Computed values

Formula  Space group  Theory  Result  expt.
Sr2ZnSn2OS6  No. 113  vdW-DF3-opt2  cell length a 9.656 Å; lattice parameter c 6.313 Å  a = 9.664, c = 6.33 Å (tetragonal)
KEuPSe4  P21/m  B3LYP  cell length a 7.170 Å; b lattice parameter 7.223 Å; lattice parameter c 9.329 Å; β 106.04 deg  a = 6.847, b = 6.952, c = 9.044 Å (crystal structure refinement, on the paper's own axes)